First-principles data

Q: What does r2SCAN+U ΔSCF, scaled to measurement give for orthorhombic lanthanum yttrium oxide (Pnma)?
A: The estimated energy of Ce³⁺'s lowest 4f-5d absorption is 3.80 eV.

Q: What does r2SCAN+rVV10 give for (H3O)NO3 (hydronium nitrate) (R3)?
A: The volume is 8.8 Å³/atom.
Experimentally, (H3O)NO3 (Pna21) has a volume of 9.20 Å³/atom (diffraction).

Task: estimate the DFT-r2SCAN result for a (21-30)-oriented La3TaSe3S4 surface (P63).
Answer: surface energy 0.55 J/m2

Task: estimate the DFT-r2SCAN result for the (01-15) surface of ScNbFeAl3 (R-3m).
Answer: surface energy 1.90 J/m2

Task: estimate the r2SCAN+rVV10 result for NaTlSr3O4 (R-3m).
Answer: formation energy -2.37 eV/atom

Q: What does DFT-r2SCAN give for Cs2Cd2O3 (P21/c)?
A: The shear modulus is 22 GPa and the Young's modulus is 58 GPa.

Q: What does r2SCAN+rVV10 give for the (0001) surface of rhombohedral Sb2Te3 (R-3m)?
A: The ionization energy is 4.91 eV.

Q: What does DFT-HSE06 give for CaGeO3 perovskite (Pnma)?
A: The theoretical band gap is 3.91 eV.

Q: What does DFT-HSE06 give for Ca2Ge (dicalcium germanide) (P-62m)?
A: The theoretical band gap is 0.33 eV.

Q: What does the study of adsorption in HSE06+D4 (starting from r2SCAN's structures) give for the (001) surface of AgTaO3 (C2/m) (slab: large)?
A: The adsorption energy of CO by HSE06+D4 is -0.94 eV.

Task: estimate the DFT (LDA) result for Rh3Sn4Sb3O20 (Cmm2).
Answer: net magnetic moment 0.00 μB/atom

Task: estimate the DFT-r2SCAN result for Ta6S (C2/c).
Answer: density 15.14 g/cm³, energy above competing phases -1 meV/atom, cohesive energy 7.56 eV/atom and states at Fermi level 0.55 per eV per atom
When Ta6S (C2/c) is measured, the density is 15.21 g/cm³ (directly measured density).

Task: estimate the DFT-r2SCAN result for AgPtF6 (P-1).
Answer: largest atomic moment 0.48 μB, magnetisation 0.00 T and lead of parallel spins over the best other order -1 meV per magnetic atom

Task: estimate the DFT-HSE06 result for Tl8TiO6 (R-3).
Answer: theoretical band gap 1.32 eV

Q: What does DFT-r2SCAN give for a neutral vacant O site in Li6Zn6SbO4(AsO4)5 (P1) (O-rich chemical potentials)?
A: The formation energy is 2.18 eV.

Task: estimate the DFT-r2SCAN result for HfNi10ZnGa8 (I4/m).
Answer: shear modulus 53 GPa and Young's modulus 143 GPa

Task: estimate the DFT-r2SCAN result for TiTa6WP8 (Cmm2).
Answer: net magnetic moment 0.00 μB/atom

Task: estimate the DFT-HSE06 result for CuO (P42/mmc).
Answer: theoretical least direct gap 3.09 eV

Task: estimate the DFT-HSE06 result for Ca16Y31CoO64 (R-3m).
Answer: theoretical band gap 4.56 eV

Q: What does DFT-r2SCAN give for BaSr3Mn2Ti2O12 (P-4m2)?
A: The largest atomic moment is 2.43 μB, the magnetisation is 0.00 T and the lead of parallel spins over the best other order is -26 meV per magnetic atom.

Task: estimate the DFT-r2SCAN result for LuCu3O6 (C2/m).
Answer: formation energy -1.41 eV/atom

Task: estimate the r2SCAN+rVV10 result for Rh2S3 (rhodium sesquisulfide) (Pbcn).
Answer: formation energy -0.65 eV/atom
When it is measured, the formation enthalpy is -262.47 kJ/mol (298 K).

Task: estimate the r2SCANh result for SrLa3Al4O12 (P4/mmm).
Answer: theoretical band gap 0.00 eV

Task: estimate the r2SCAN+U result for a (121)-oriented orthorhombic yttrium orthoferrite surface (Pnma).
Answer: surface energy 1.34 J/m2